Crystal	Symmetry	Case	Method	Calculated band gap E_g [eV]	observed
PbHgSeS	P3m1	-	HSE06+D3	1.41	-
tetragonal KHgI	#129	-	DD-r²SCANH with spin-orbit coupling	5.63	-
monoclinic Y2MgTe4	#10	-	HSE06	1.18	-
W2O5Cl2	C2/m	-	HSE06	3.22	-
trigonal Hg3AsBr3	#164	-	HSE06+D3	1.56	-
orthorhombic K3NaNi2Se4	#25	-	HSE06	1.76	-
tetragonal Rb3AuPb4H2	#115	-	r²SCAN+rVV10	0.00	-
BaPtSe6	R-3	-	HSE06	1.40	-
orthorhombic CdSnF4	#39	-	r2SCAN	2.57	-
hexagonal LuCrC2	#194	-	r2SCAN	0.00	-
tetragonal K2AlHF4	#123	-	r2SCAN	6.61	-
trigonal In4TeSe3	#156	-	HSE06	0.98	-
Li2BaSnS4	I-42m	-	HSE06	3.58	band gap 3.07 eV (tetragonal)
orthorhombic MoRuSi	#62	-	r2SCAN	0.00	-
monoclinic antimony phosphate (SbPO4)	#11	-	G0W0 with spin-orbit coupling	6.57	-
CuAlCl4	P-42c	-	HSE06	4.55	optical gap 4.3 eV (powder, diffuse reflectance edge)
NaLi2Zn3Sb3	P3m1	-	HSE06	1.06	-
tetragonal Sc2Ni2B3C2	#139	-	r2SCAN	0.00	-
KClO3	R3m	-	HSE06	7.07	KClO3 (P21/m): band gap 8.0 eV (reflection and photoemission yield spectra)
wurtzite zinc telluride	#186	-	DD-RSH-CAM with spin-orbit coupling	2.53	ZnTe (P63mc): band gap 2.3 eV (nanostructure, micro-photoluminescence of single nanowires at room temperature)
rock-salt BaS	Fm-3m	-	DD-r²SCANH with spin-orbit coupling	3.83	band gap 3.81 eV (NaCl structure, 2 K, indirect, X-Gamma)
KAuF6	R-3	-	HSE06	4.43	-
orthorhombic Ca(OH)F	#62	-	HSE06	6.68	-
orthorhombic Ce4N4Te3	#38	-	r2SCAN	0.28	-
KI5O12	C2	start: r²SCAN	GW (G0W0@r²SCAN)	4.65	-
orthorhombic lithium tetrahydroberyllate (Li2BeH4)	#31	-	HSE06	5.94	-
trigonal Li2BiSe2Br	#164	-	r2SCAN	1.74	-
trigonal PdZr3S6	#157	-	HSE06	1.23	-
monoclinic antimony oxysulfide (Sb2OS2)	#11	-	HSE06	0.52	-
cubic cesium silver antimony chloride	-	-	HSE06	2.15	-
monoclinic rubidium tribromide (RbBr3)	#4	-	r2SCAN	2.48	-
orthorhombic KNaPdTe2	#36	-	HSE06	1.34	-